Computed values

With r2SCAN+rVV10, we obtain for SrLi2GeS2Se2 (C2) a calculated smallest direct gap of 1.969 eV.
Calculations on cubic PbSi7C8 (F-43m) with vdW-DF2 yield a calculated smallest direct gap of 1.911 eV.
Calculations on ilmenite-type calcium stannate (-3% uniaxial strain along [11-20]) with HSE06 yield a calculated smallest direct gap of 5.153 eV, an E_strained − E_unstrained of 6.499 meV atom⁻¹ and a σ (uniaxial, tension positive) of -5.011 GPa.
Experimentally, WSSe (alloy, P63/mmc) has an optical gap of 1.77 eV (1 layer, micro-photoluminescence peak). With r2SCAN+D3(BJ), we obtain for trigonal WSSe (P-3m1) (-2.4% biaxial strain in the (0001) plane, other dimensions held) a calculated smallest direct gap of 2.110 eV.
With HSE06, we obtain for monoclinic AlB3N3As (Cm) (on the lattice of AlB3N3P) (remark: doubtful) a calculated smallest direct gap of 0.857 eV.
With HSE06+D3(BJ), we obtain for rhombohedral ordered MoS0.5SeTe0.5 (R3m) (-1.2% biaxial strain in the (0001) plane) a calculated smallest direct gap of 1.203 eV.
With PBE0, we obtain for tetragonal ordered CuIn0.5Al0.5Se2 (I-42m) a calculated smallest direct gap of 1.864 eV.
Measurements on SrTiN2 (P4/nmm) find a band gap of 1.63 eV (polycrystal, optical absorption edge). With r²SCAN, we obtain for rhombohedral SrTiN2 (R-3m) (remark: doubtful: the gap is so narrow that the bands may be crossed or inverted) a calculated smallest direct gap of 0.908 eV.